DFT results

At the GGA-PBEsol level, Zr3O in P6222 shows a volume per atom of 17.4 Å^3/atom. As measured, Zr3O (R-3c) has a volume of 17.83 Å³/atom (diffraction).

At the GGA-PBEsol level, Ir2MnGa in P4/mmm shows a formation energy per atom of -0.29 eV atom⁻¹.

At the r2SCAN+rVV10 level, AgBiRuO4 in Pnma shows a crystallographic density D<sub>x</sub> of 8.83 g cm⁻³, a formation energy with respect to competing phases of 128 meV/atom and an atomisation energy per atom of 4.36 eV atom⁻¹.

According to r2SCAN+U, Ni<sub>6</sub>PtO<sub>8</sub> in Fm-3m, No. 225 has a formation energy per atom of -1.12 eV atom⁻¹.

At the HSE level, LaTiO<sub>3</sub> in R-3c, No. 167 shows a mean AM spin splitting at the HSE06 level of 0.003 eV.

According to r²SCAN, CoIr<sub>3</sub> in I4/mmm, No. 139 has a calculated VBM–CBM gap of 0.00 eV.

According to r2SCAN+rVV10, Ag<sub>2</sub>Bi<sub>2</sub>O<sub>3</sub> in P-1, No. 2 has a volume per atom of 17.1 Å^3/atom.

At the HSE06+D3 level, P<sub>2</sub>O<sub>5</sub> in Pnma, No. 62 shows a HSE06 bulk modulus of 44 GPa, a HSE06 shear modulus G of 29 GPa and a HSE06 Young's modulus of 71 GPa. When P2O5 (amorphous) is measured, the bulk modulus is 24.8 GPa (293 K), the shear modulus is 12.1 GPa and the Young's modulus is 31.3 GPa (293 K).

According to r²SCAN, Mn2SbAs in P-6m2 has a formation energy per atom of -0.30 eV atom⁻¹.

At the r2SCAN+DMFT at 600 K with a fixed double counting level, Mo2MnB4 in Immm (double counting: fixed, bands: r2scan, kelvin: 600) shows a magnetic-ion character at the poorer band edge in DMFT, set to 0 if gapless or if a wide band determines the gap of 0.00 %.

According to r²SCAN, NbFe<sub>2</sub>Rh<sub>3</sub> in P-62m, No. 189 has a crystallographic density D<sub>x</sub> of 10.22 g cm⁻³, a formation energy with respect to competing phases of 207 meV/atom, an atomisation energy per atom of 5.53 eV atom⁻¹ and a D(E<sub>F</sub>) of 0.72 per eV per atom.

At the r2SCAN+rVV10 level, Au<sub>4</sub>Bi<sub>2</sub>S in P2<sub>1</sub>/m, No. 11 shows a crystallographic density D<sub>x</sub> of 13.34 g cm⁻³, a formation energy with respect to competing phases of 121 meV/atom, an atomisation energy per atom of 3.33 eV atom⁻¹ and a D(E<sub>F</sub>) of 0.32 per eV per atom.

At the r²SCAN level, ScCo<sub>2</sub>Sn in P4/mmm, No. 123 shows a compression modulus of 130 GPa.

According to r²SCAN, the Th<sub>2</sub>HfO<sub>6</sub>(0 1 1) surface in P2/c, No. 13 has a γ<sub>surf</sub> of 1.31 J/m^2.

At the derived from G0W0@HSE06 level, Pt<sub>8</sub>ReO<sub>4</sub>(PO<sub>4</sub>)(SO<sub>4</sub>)<sub>6</sub> in P-4, No. 81 shows a G0W0 correction to the HSE06 band gap of 1.15 eV.

At the G0W0 with the Wannier-Mott model (from r2SCAN) level, HgBeS<sub>2</sub> in I-42d, No. 122 (remark: with the binding by the Wannier-Mott model) shows a calculated G0W0+BSE optical gap of 2.77 eV.

According to r²SCAN, MgMn<sub>2</sub>NiAs<sub>2</sub> in P-4m2, No. 115 has a crystallographic density D<sub>x</sub> of 5.54 g cm⁻³, a formation energy with respect to competing phases of 199 meV/atom, an atomisation energy per atom of 3.41 eV atom⁻¹ and a D(E<sub>F</sub>) of 0.06 per eV per atom.

At the r2SCAN+rVV10 level, CuSc2O3(TeO3) in Pca21 shows a magnetic moment per atom of 0.00 μB per atom.

According to r²SCAN, LuScCr4Si4 in P4/mmm has a dω/dP of the highest-frequency Γ-point mode of 6.25 cm⁻¹ per GPa, a Grüneisen parameter γ of the highest Γ-point mode of 1.30, a pressure coefficient of the highest-frequency Raman mode of 6.25 cm⁻¹ per GPa, a smallest zone-centre mode Grüneisen parameter γ<sub>i</sub> (ω > 50 cm⁻¹) of 1.19, a bulk modulus from hydrostatic compression of 103 GPa and a highest Γ-point phonon frequency without LO–TO splitting of 494 cm^-1.

According to r²SCAN, ThTiO<sub>4</sub> in I4<sub>1</sub>/a, No. 88 has a crystallographic density D<sub>x</sub> of 7.27 g cm⁻³, a formation energy with respect to competing phases of 17 meV/atom and an atomisation energy per atom of 7.41 eV atom⁻¹.

At the r2SCAN+rVV10 level, Bi<sub>2</sub>WTe<sub>5</sub> in P-1, No. 2 shows a formation energy per atom of -0.17 eV atom⁻¹.

At the r2SCAN+rVV10 level, Y<sub>4</sub>TiF<sub>16</sub> in P2<sub>1</sub>, No. 4 shows a formation energy per atom of -4.30 eV atom⁻¹.

At the r2SCAN+U level, Cu5FeO4 in P-1 shows a shear modulus G of 11 GPa and a Young's modulus E of 31 GPa.

According to the RPA on formation and cohesion (on r2SCAN's orbitals), Li<sub>2</sub>Al<sub>3</sub>AsS<sub>4</sub> in I-4m2, No. 119 has a cohesive energy in the random-phase approximation of 3.96 eV atom⁻¹.

According to r2SCAN+rVV10, RuIrO<sub>5</sub> in P2<sub>1</sub>/c, No. 14 has a maximum atomic magnetic moment μ<sub>max</sub> of 0.84 μB, a net magnetization of 0.00 T, a Fermi-level spin polarization magnitude of 0.00 % and an E(lowest non-FM order) − E(FM) of -75 meV per magnetic atom.

At the r²SCAN level, Cu<sub>2</sub>RuWO<sub>6</sub> in P-1, No. 2 shows a formation energy per atom of -1.38 eV atom⁻¹.

According to r²SCAN, Hf<sub>2</sub>SiAs<sub>3</sub> in P-4m2, No. 115 has a compression modulus of 124 GPa.

At the derived from VASP (r2SCAN) and from the RPA on formation and cohesion (on r2SCAN's orbitals) level, delafossite CuCoO<sub>2</sub> in R-3m, No. 166 shows a formation energy difference (RPA − DFT) of 0.06 eV atom⁻¹.

At the r²SCAN level, the LiAlO<sub>2</sub>(1 0 1) surface in I-42d, No. 122 shows a γ<sub>surf</sub> of 1.70 J/m^2.

According to r²SCAN, YPtAs in P6<sub>3</sub>/mmc, No. 194 has a formation energy per atom of -1.36 eV atom⁻¹.

At the HSE06+D3 level, Bi<sub>4</sub>As<sub>2</sub>S<sub>3</sub> in P-3m1, No. 164 shows a volume per atom of 25.4 Å^3/atom.

At the r²SCAN level, AlHfBO<sub>5</sub> in C2/m, No. 12 shows a magnetic moment per atom of 0.00 μB per atom.